PBE+D3(BJ) gives CuAu-ordered AlGaAs2 in P-4m2 a volume per atom of 22.8 Å^3/atom. DFT (PBE) gives AlAs a volume per atom of 23.5 Å^3/atom. Experimentally, AlAs (F-43m) has a volume of 22.67 Å³/atom (diffraction). SevenNet-0 (machine-learned potential) gives HfRuMoN₃ in I4mm (at p = 4 GPa) (remark: doubtful: it relaxed to a cell whose proportions differ from the given one's by over 8%) a volume per atom of 10.9 Å^3/atom. PET-OMAD-S (machine-learned potential) predicts that Ta₃VO₁₀ in Amm2 has a volume per atom of 16.3 Å^3/atom.